Q: What does PBE give for TaSiC2 (P63mc)?
A: The density of states within about 0.2 eV of the Fermi level is 0.356 states/eV per atom.

Task: estimate the rigid-ion Morse (force field) result for SiO2 (R32).
Answer: volume 16.2 Å³ per atom
In experiments on SiO2 (P3221), the volume is 12.55 Å³/atom (diffraction).

Q: What does GFN1-xTB (tight binding) give for Ti4MoC5 (R-3m) (uniaxial strain ∥ [0001]: +0.5%)?
A: The energy relative to the unstrained cell is 0.235 meV/atom and the uniaxial stress, positive in tension is 1.373 GPa.

Task: estimate the r2SCAN result for Ba3HfTi2O9 (Amm2) ([001] axis strained by +2.4%, remaining dimensions unchanged) (remark: doubtful).
Answer: hole mass (harmonic mean over directions) 1.334 m_e

Q: What does PET-MAD-S 1.6 (machine-learned potential) give for La2SbF2Cl (P4mm)?
A: The lowest optical phonon at the zone centre (negative if imaginary) is 57.73 cm⁻¹.

Q: What does HSE06@PBE give for ordered CaMg0.5Hg0.5NI (Cmm2)?
A: The calculated smallest direct gap is 1.911 eV.

Task: estimate the RPBE result for Mg3F2Br4 (I4/mmm) (+2.4% biaxial strain in the (001) plane).
Answer: mean electron effective mass 0.38 electron masses

Q: What does LDA give for Nb7Co6 (R-3m) (under biaxial strain of -1.5% in the (0001) plane)?
A: The calculated band gap is 0.00 eV.

Q: What does PBE give for orthorhombic LaScO3 (Pnma) (-1.2% biaxial strain in the (001) plane)?
A: The volume is 13.4 Å³ per atom.
When unstrained LaScO3 (Pnma) is measured, the volume is 13.31 Å³/atom (diffraction).

Q: What does PBEsol give for TaW4Ge3Si7 (Cm)?
A: The formation energy is -0.33 eV per atom.

Task: estimate the r2SCAN result for CoGa3 (P42/mnm) (uniaxial strain ∥ [100]: +2%).
Answer: calculated band gap 0.00 eV
Experiment gives unstrained CoGa3 (tetragonal, P42/mnm) a band gap of 0 eV (a metal, no gap).

Q: What does PBEsol give for HfZr2Ti2N5 (R3m) (-1.5% biaxial strain in the (0001) plane)?
A: The density of states within about 0.2 eV of the Fermi level is 0.351 states/eV per atom and the mean in-plane stress, positive in tension is -7.856 GPa.

Q: What does PBE+D3(BJ) give for InGa3Te4 (P3m1)?
A: The volume is 31.0 Å³ per atom.

Task: estimate the PET-OMat-S+D3(BJ) (machine-learned potential) result for ordered In0.5Ga0.25Al0.25As (P-4m2).
Answer: elastic constant C44 39.51 GPa, Poisson's ratio (Hill average) 0.291, Vickers hardness (empirical estimate) 4.499 GPa, longitudinal speed of sound in a polycrystal 4.463 km/s, transverse speed of sound in a polycrystal 2.421 km/s and elastic Debye temperature 273.0 K

Q: What does EAM (force field) give for Fe2NiCu (Cm)?
A: The shear modulus (Hill average) is 42.88 GPa, the Young's modulus (Hill average) is 116.3 GPa, the Poisson's ratio (Hill average) is 0.356, the longitudinal speed of sound in a polycrystal is 4.813 km/s, the transverse speed of sound in a polycrystal is 2.274 km/s and the elastic Debye temperature is 335.5 K.

Q: What does MACE-MPA-0 (machine-learned potential) give for Zn3PbTe4 (P63mc) (remark: without LO-TO splitting)?
A: The highest zone-center phonon frequency is 157 cm⁻¹.

Q: What does rSCAN give for CaV2As2 (P-3m1) (under biaxial strain of -0.75% in the (0001) plane)?
A: The density of states within about 0.2 eV of the Fermi level is 0.423 states/eV per atom.

Task: estimate the r2SCAN result for BiSb3Se2Te4 (Imm2) (at p = 1.5 GPa).
Answer: volume 29.6 Å³ per atom

Q: What does PBEsol give for ordered Ge0.75Si0.25O2 (R-3) (under biaxial strain of +1.2% in the (0001) plane)?
A: The volume is 8.5 Å³ per atom.

Q: What does PET-MAD-S 1.6 (machine-learned potential) give for Pb3S2Se (P-3m1) (under biaxial strain of -0.8% in the (0001) plane)?
A: The volume is 27.5 Å³ per atom.

Task: estimate the r2SCAN result for IrO2 (Pa-3).
Answer: density 12.81 g/cm³, mean distance to the nearest neighbour 1.997 Å, lattice constant a 4.881 Å and shortest distance from Ir to another atom 1.997 Å
As measured, IrO2 (tetragonal, P42/mnm) has a density of 11.7 g/cm³ (298 K).

Q: What does PBE give for ordered RbTa0.5Nb0.5O3 (Pmm2) (remark: doubtful: it includes the strain energy of another functional's geometry)?
A: The formation energy is -2.53 eV per atom.

Task: estimate the PBE result for IrAl (Pm-3m) (in the unit cell of FeAl).
Answer: mean distance to the nearest neighbour 2.495 Å and mean distance from the Ir site to its 8 nearest neighbours 2.495 Å

Task: estimate the PBE+U result for NiCO3 (R-3c) (remark: not the ground state).
Answer: volume 9.3 Å³ per atom
In the lab, it shows a volume of 8.98 Å³/atom (diffraction).